In experiments on unstrained SiO2 (C2/c), the volume is 12.67 Å³/atom (298 K, diffraction). We ran r²SCAN+rVV10 on moganite (SiO2) [C2/c] (under biaxial strain of +1.5% in the (100) plane) and found that its volume is 12.5 Å³/atom.
When Cu3O [P6_322] is calculated with DFT-r2SCAN, the density of electronic states g(E) within roughly 0.2 eV on either side of the Fermi level is 0.148 states/eV per atom.
We ran DFT-PBEsol on TaZr2CN2 [Imm2] and found that its compression modulus is 283 GPa.
When Cs2CoClF5 [I4mm] is calculated with WC, the calculated energy gap is 0.00 eV.
We ran r²SCAN+D3(BJ) on NaRa2O6Cl [Fm-3m] (remark: doubtful) and found that its hole effective mass (harmonic mean over directions) is 3.230 mₑ.
We ran PET-OMAD-S (machine-learned potential) on CdMg3O4 [Cmmm] (remark: without LO-TO splitting) and found that its top zone-centre optical mode is 564 1/cm.
When In2Ga3AsBi4 [R3m] is calculated with DFT-r2SCAN, the volume is 32.6 Å³/atom.
When TaVPt6 [Cmmm] (under biaxial strain of +0.8% in the (001) plane) is calculated with PBEsol+DMFT, the maximum PM-phase persistent d-shell moment is 0.738 μ_B, the instantaneous d-shell moment (maximum over sites) is 2.016 μ_B and the quasiparticle mass enhancement factor m*/mb is 1.362.
We ran DFT-r2SCAN on Sc4PSe3 [Pm-3m] (under biaxial strain of +2% in the (111) plane) and found that its lattice parameter a is 5.461 angstrom, its calculated density is 4.570 g/cc, its average nearest-neighbor distance is 2.730 angstrom, its smallest first-neighbour distance of selenium is 2.730 angstrom, its longest Se bond length in the first coordination shell is 2.730 angstrom and its ε⊥ (normal to the (111) plane) is -1.720 %.
When Ir2Si3 [P-3m1] is calculated with DFT-PBEsol, the volume is 14.4 Å³/atom.
When Sr2TiGeO6 [Fm-3m] is calculated with rigid-ion Morse (force field), the Voigt–Reuss–Hill shear modulus is 102.9 GPa, the Young's modulus (Voigt–Reuss–Hill average) is 260.1 GPa, the elastic tensor component C11 is 269.9 GPa, the elastic tensor component C12 is 141.0 GPa, the elastic tensor component C44 is 140.7 GPa and the ν_VRH is 0.264.
Measurements on BiTe (P-3m1) find a highest zone-centre phonon of 128 cm⁻¹ (film, Raman at room temperature). When BiTe [Fm-3m] is calculated with DFT (LDA) (remark: without LO-TO splitting), the top zone-centre optical mode is 105 1/cm.
We ran EAM (force field) on FePt2Ni [P4/mmm] (uniaxial strain ε = -2.25% along [001]) and found that its frequency of the lowest Γ-point optical mode (negative values denote imaginary frequencies) is 102.5 1/cm.
When Lu2Mn3NiSn4 [C222] is calculated with DFT-r2SCAN (remark: doubtful), the frequency of the lowest Γ-point optical mode (negative values denote imaginary frequencies) is -42.65 1/cm.
We ran PBEsol on HSE06 bands + SOC on MgCdS2 [P-4m2] and found that its isotropically averaged electron mobility μe at 300 K is 249.3 cm²/Vs, its μe in the basal plane at 300 K is 252.3 cm²/Vs, its c-axis electron mobility μn (300 K) is 243.2 cm²/Vs, its electron mobility at 300 K averaged over directions in the strained plane is 252.3 cm²/Vs, its cross-plane electron mobility (normal to the strained plane, 300 K) is 243.2 cm²/Vs and its μp at 300 K (isotropic average) is 19.12 cm²/Vs.
When Be4IrGa [F-43m] is calculated with RPA@r²SCAN, the E_f is -0.44 eV atom⁻¹.